Al7 Ta6 in R-3m, #166, -2% [11-20] uniaxial strain by PBEsol -> calculated energy band gap 0.0 eV
Nb in Im-3m, -3% uniaxial strain along [001] by BEEF-vdW -> DOS within ~0.2 eV of E<sub>F</sub> 1.596 states/eV per atom, mean Fermi velocity ⟨v<sub>F</sub>⟩ 5.249 10⁵ m/s, E(ε) − E(0) 7.700 meV/atom, stress along the uniaxial loading direction (positive for tension) -4.057 GPa
Co1 Pt3 Si4 Y2 in P-4m2, #115 by r2SCAN -> stiffness matrix element C13 136.6 GPa, stiffness matrix element C33 242.1 GPa, stiffness matrix element C44 75.46 GPa, highest spin moment of any atom 1.158 μB, ν<sub>VRH</sub> 0.325, polycrystalline longitudinal sound velocity 5.126 km s⁻¹
L12-ordered CoPt<sub>3</sub> by optB88-vdW -> total magnetic moment per atom 0.7 μ_B/atom; vs measured: saturation moment per atom 0.7 μB
Cs2K2CdAsP in R-3m, R-3m order with 100% unlike pairs by HSE06 -> heat of formation -0.4 eV/atom
LaFe4Al8 in I4/mmm by TM -> total magnetic moment per atom 0.5 μ_B/atom
Br2 Cl4 K1 Mg1 Sb1 in C2, #5 by PBEsol -> directionally averaged hole effective mass (harmonic mean) 2.791 m₀
Co1 Mo1 Pt2 in Pmm2, #25, spin spiral with a rotation angle of 90° by AM05 -> DOS within ~0.4 eV of E<sub>F</sub> 1.058 states/eV per atom, highest spin moment of any atom 1.586 μB, energy relative to the state initialized with parallel spins 18.32 meV per Co atom
Pd6 Se1 in R-3m, #166, at the lattice parameters of Pd<sub>6</sub>Te by PBEsol -> DOS within ~0.2 eV of E<sub>F</sub> 0.809 states/eV per atom
C6H8Br4Hg2N2 in P-1 by rVV10 (remark: doubtful) -> directionally averaged hole effective mass (harmonic mean) 1.315 m₀
Zr2CrAg in P4/mmm, -2% biaxial strain in the (001) plane by vdW-DF-cx -> calculated energy band gap 0.0 eV
Ag2 Br4 K1 Rb5 in C2/m, #12 by PBEsol -> average volume per atom 41 A^3/atom